monoclinic HgCu2SiSeS3 (space group Cm), gap: own, wavelength: 589, thickness: 500 | r2SCAN with independent particles and r2SCANh's gap | polarization anisotropy of the absorption onset: 0.09 eV | abs. coeff. (589 nm): 7.07 per μm | theoretical maximum solar cell efficiency for a film 500 nm thick: 30.9 % | independent-particle electronic dielectric constant: 7.85
Fe9O10 (space group P-1), gap: own, wavelength: 633, thickness: 200 | r2SCAN+U with independent particles and r2SCAN+U's gap | polarization anisotropy of the absorption onset: 1.16 eV | abs. coeff. (633 nm): 4.55 per μm | theoretical maximum solar cell efficiency for a film 200 nm thick: 22.8 % | independent-particle electronic dielectric constant: 5.75
orthorhombic BaTi2O5 (barium dititanate) (space group Pnma), gap: HSE06, wavelength: 589, thickness: 500 | r2SCAN with independent particles and HSE06's gap | polarization anisotropy of the absorption onset: 0.22 eV | abs. coeff. (589 nm): 0.00 per μm | theoretical maximum solar cell efficiency for a film 500 nm thick: 0.0 % | independent-particle electronic dielectric constant: 4.17 | Abbe's number: 29.9
hexagonal MoTe2 (molybdenum ditelluride) (space group P63/mmc) | r2SCAN with independent particles and HSE06's gap | polarization anisotropy of the absorption onset: 0.16 eV | independent-particle electronic dielectric constant: 16.72 | theoretical maximum solar cell efficiency for a film 500 nm thick: 17.0 % | abs. coeff. (589 nm): 31.40 per μm; vs experimental value: electronic permittivity = 20.3 (2H, in the basal plane, infrared reflectivity)
orthorhombic SiSe (silicon monoselenide) (space group Cmc21) | r2SCAN with independent particles and HSE06's gap | polarization anisotropy of the absorption onset: 1.23 eV | independent-particle electronic dielectric constant: 7.74 | theoretical maximum solar cell efficiency for a film 30 nm thick: 7.57 % | abs. coeff. (589 nm): 4.89 per μm
schafarzikite-type NiSb2O4 | r2SCAN+U with independent particles and r2SCAN+U's gap | polarization anisotropy of the absorption onset: 0.22 eV | independent-particle electronic dielectric constant: 4.95 | abs. coeff. (589 nm): 0.00 per μm | theoretical maximum solar cell efficiency for a film 50 nm thick: 2.3 %
mullite-type Ga4Bi2O9, gap: own, wavelength: 580, thickness: 500 | r2SCAN with independent particles and r2SCANh's gap | polarization anisotropy of the absorption onset: 0.25 eV | abs. coeff. (580 nm): 0.00 per μm | theoretical maximum solar cell efficiency for a film 500 nm thick: 0.0 % | independent-particle electronic dielectric constant: 4.09 | Abbe's number: 28.1
Cu6Zn3As4S12 (space group P1) | r2SCAN+rVV10 with independent particles and HSE06's gap | polarization anisotropy of the absorption onset: 0.10 eV | independent-particle electronic dielectric constant: 8.67 | theoretical maximum solar cell efficiency for a film 500 nm thick: 26.2 % | abs. coeff. (589 nm): 8.57 per μm
orthorhombic InYN2 (space group Pna21) | r2SCAN with independent particles and HSE06's gap | polarization anisotropy of the absorption onset: 0.50 eV | independent-particle electronic dielectric constant: 5.74 | theoretical maximum solar cell efficiency for a film 500 nm thick: 7.1 % | abs. coeff. (589 nm): 0.00 per μm
rhombohedral AlZnSbTe (space group R3m) | r2SCAN with independent particles and HSE06's gap | polarization anisotropy of the absorption onset: 0.34 eV | independent-particle electronic dielectric constant: 8.57 | theoretical maximum solar cell efficiency for a film 500 nm thick: 16.7 % | abs. coeff. (589 nm): 0.52 per μm
tetragonal GaInZnSe4 (space group I-4), gap: own, wavelength: 589, thickness: 500 | r2SCAN with independent particles and r2SCANh's gap | polarization anisotropy of the absorption onset: 0.08 eV | abs. coeff. (589 nm): 0.00 per μm | theoretical maximum solar cell efficiency for a film 500 nm thick: 14.6 % | independent-particle electronic dielectric constant: 6.41
cubic Sn2K2O3, gap: HSE06, wavelength: 589, thickness: 500 | r2SCAN+rVV10 with independent particles and HSE06's gap | polarization anisotropy of the absorption onset: 0.00 eV | abs. coeff. (589 nm): 3.51 per μm | theoretical maximum solar cell efficiency for a film 500 nm thick: 25.2 % | independent-particle electronic dielectric constant: 4.70
monoclinic MoGd2O6 | r2SCAN+U with independent particles and r2SCAN+U's gap | polarization anisotropy of the absorption onset: 0.09 eV | independent-particle electronic dielectric constant: 5.12 | abs. coeff. (589 nm): 0.00 per μm | theoretical maximum solar cell efficiency for a film 30 nm thick: 1.2 %
tetragonal CdAg2SiTe4 (space group I-42m) | r2SCAN with independent particles and HSE06's gap | polarization anisotropy of the absorption onset: 0.25 eV | independent-particle electronic dielectric constant: 8.57 | theoretical maximum solar cell efficiency for a film 500 nm thick: 29.7 % | abs. coeff. (589 nm): 9.57 per μm
Li2Mg3Si2 (space group R3m), gap: own, wavelength: 589, thickness: 500 | r2SCAN with independent particles and r2SCANh's gap | polarization anisotropy of the absorption onset: 0.03 eV | abs. coeff. (589 nm): 7.34 per μm | theoretical maximum solar cell efficiency for a film 500 nm thick: 7.3 % | independent-particle electronic dielectric constant: 13.15
cubic ScAgRb2F6 (space group Fm-3m), gap: HSE06, wavelength: 193, thickness: 500 | r2SCAN with independent particles and HSE06's gap | polarization anisotropy of the absorption onset: 0.00 eV | abs. coeff. (193 nm): 7.72 per μm | theoretical maximum solar cell efficiency for a film 500 nm thick: 0.0 % | independent-particle electronic dielectric constant: 2.28 | Abbe's number: 72.3
tetragonal Ag3SbO4 (space group P4122), gap: HSE06, wavelength: 589, thickness: 500 | r2SCAN with independent particles and HSE06's gap | polarization anisotropy of the absorption onset: 0.42 eV | abs. coeff. (589 nm): 4.07 per μm | theoretical maximum solar cell efficiency for a film 500 nm thick: 19.5 % | independent-particle electronic dielectric constant: 5.25
tetragonal LiSiBO4 (space group I-4), gap: HSE06, wavelength: 589, thickness: 500 | r2SCAN+rVV10 with independent particles and HSE06's gap | polarization anisotropy of the absorption onset: 0.16 eV | abs. coeff. (589 nm): 0.00 per μm | theoretical maximum solar cell efficiency for a film 500 nm thick: 0.0 % | independent-particle electronic dielectric constant: 2.54 | Abbe's number: 97.4
orthorhombic NiCu2TeO6 (space group I212121) | r2SCAN+U with independent particles and r2SCAN+U's gap | polarization anisotropy of the absorption onset: 0.15 eV | independent-particle electronic dielectric constant: 4.99 | abs. coeff. (589 nm): 5.66 per μm | theoretical maximum solar cell efficiency for a film 30 nm thick: 8.17 %
tetragonal BiMnBaF (space group P4/nmm), gap: HSE06, wavelength: 193, thickness: 500 | r2SCAN with independent particles and HSE06's gap | polarization anisotropy of the absorption onset: 0.79 eV | abs. coeff. (193 nm): 116.91 per μm | theoretical maximum solar cell efficiency for a film 500 nm thick: 31.3 % | independent-particle electronic dielectric constant: 8.12
LaBN2 (space group P-1), gap: HSE06, wavelength: 589, thickness: 500 | r2SCAN with independent particles and HSE06's gap | polarization anisotropy of the absorption onset: 0.18 eV | abs. coeff. (589 nm): 0.00 per μm | theoretical maximum solar cell efficiency for a film 500 nm thick: 1.2 % | independent-particle electronic dielectric constant: 5.77 | Abbe's number: 17.3
monoclinic CrLaO4Cl (space group C2/m) | r2SCAN+U with independent particles and r2SCAN+U's gap | polarization anisotropy of the absorption onset: 0.05 eV | independent-particle electronic dielectric constant: 4.56 | abs. coeff. (589 nm): 0.00 per μm | theoretical maximum solar cell efficiency for a film 50 nm thick: 5.5 %
monoclinic V2In2O7 (space group C2/m), gap: HSE06, wavelength: 589, thickness: 500 | r2SCAN+U with independent particles and HSE06's gap | polarization anisotropy of the absorption onset: 0.12 eV | abs. coeff. (589 nm): 0.00 per μm | theoretical maximum solar cell efficiency for a film 500 nm thick: 11.7 % | independent-particle electronic dielectric constant: 5.18
Sr2MgWO6 (space group I4/m), gap: HSE06, wavelength: 532, thickness: 500 | r2SCAN with independent particles and HSE06's gap | polarization anisotropy of the absorption onset: 0.01 eV | abs. coeff. (532 nm): 0.00 per μm | theoretical maximum solar cell efficiency for a film 500 nm thick: 0.0 % | independent-particle electronic dielectric constant: 4.13 | Abbe's number: 27.6
cubic VIn3O6 (space group Ia-3), gap: own, wavelength: 589, thickness: 50 | r2SCAN+U with independent particles and r2SCAN+U's gap | polarization anisotropy of the absorption onset: 0.00 eV | abs. coeff. (589 nm): 0.36 per μm | theoretical maximum solar cell efficiency for a film 50 nm thick: 1.56 % | independent-particle electronic dielectric constant: 4.55
InTeS (space group P21/c) | r2SCAN+rVV10 with independent particles and HSE06's gap | polarization anisotropy of the absorption onset: 0.55 eV | independent-particle electronic dielectric constant: 10.68 | theoretical maximum solar cell efficiency for a film 500 nm thick: 7.7 % | abs. coeff. (589 nm): 13.94 per μm
monoclinic hafnium molybdate (space group C2/c), gap: HSE06, wavelength: 589, thickness: 500 | r2SCAN with independent particles and HSE06's gap | polarization anisotropy of the absorption onset: 0.12 eV | abs. coeff. (589 nm): 0.00 per μm | theoretical maximum solar cell efficiency for a film 500 nm thick: 0.0 % | independent-particle electronic dielectric constant: 4.68 | Abbe's number: 25.9
cubic In2Mn2O7 (space group Fd-3m), gap: G0W0, wavelength: 589, thickness: 30 | r2SCAN+rVV10 with independent particles and G0W0's gap | polarization anisotropy of the absorption onset: 0.00 eV | abs. coeff. (589 nm): 0.00 per μm | theoretical maximum solar cell efficiency for a film 30 nm thick: 0.51 % | independent-particle electronic dielectric constant: 6.22
chalcopyrite magnesium silicon phosphide | r2SCAN+rVV10 with independent particles and HSE06's gap | polarization anisotropy of the absorption onset: 0.31 eV | independent-particle electronic dielectric constant: 7.69 | theoretical maximum solar cell efficiency for a film 500 nm thick: 4.5 % | abs. coeff. (589 nm): 0.00 per μm; vs experimental value: electronic permittivity = 7.622 (single crystal, along c, ellipsometry)
triclinic NiV2O10Se2 (space group P-1), gap: own, wavelength: 496, thickness: 200 | r2SCAN+U with independent particles and r2SCAN+U's gap | polarization anisotropy of the absorption onset: 0.15 eV | abs. coeff. (496 nm): 1.42 per μm | theoretical maximum solar cell efficiency for a film 200 nm thick: 11.2 % | independent-particle electronic dielectric constant: 5.71